mercury(I) molybdate in C2/c, No. 15 by r²SCAN -> formation energy per atom -1.36 eV per atom
demicheleite-(Cl) (BiSCl) in Pnma by HSE -> calculated energy band gap 2.51 eV; vs measured: band gap 1.89 eV (experimental value quoted from Springer Materials)
LiGaAl intermetallic in Cmmm, No. 65 by r²SCAN -> width of the photon-energy interval showing hyperbolic behaviour 0.00 eV, chroma C* 3, lightness in CIE L*a*b* colour space 88, colour coordinate a* 0.00, CIELAB yellow-blue coordinate b* -3, smallest principal value of ħω_p 7.45 eV
Mg2PbP2 in P-3m1 by r²SCAN -> high-frequency dielectric constant ε_∞ (r2SCAN) 12.91
aluminium tantalate in I41md, No. 109 by G0W0 with spin-orbit coupling -> calculated energy band gap 4.88 eV
Rb2W4O13 in Pbcm by r²SCAN -> V/N 14.5 Å^3/atom
LiLaSe2 in I41/amd by r2SCAN, of the electrons alone, at long wavelengths -> birefringence δ 0.046, refraction index 2.457
La2Hg6Cd8Zn3 in R-3m, no spin by r²SCAN -> mass per unit volume 10.30 g/cm3, atomisation energy per atom 1.45 eV per atom, DOS at the Fermi level 0.302 per eV per atom
gallium(II) selenide in P-3m1, No. 164 by r2SCAN+rVV10 -> mass per unit volume 5.02 g/cm3, atomisation energy per atom 3.54 eV per atom; vs measured: GaSe (hexagonal, P63/mmc): density 5.03 g/cm³
thallium iron oxide (TlFeO2) in I-42d, No. 122 by r2SCAN+rVV10 -> calculated energy band gap 2.19 eV
calcium nickel nitride (Ca4NiN3) in Amm2, No. 38 by r2SCAN+rVV10 -> total magnetic moment per atom 0.00 μ_B/atom
monoclinic potassium hexabromostannate(IV) by r2SCAN, of the electrons alone, at long wavelengths -> birefringence δ 0.003, refraction index 1.832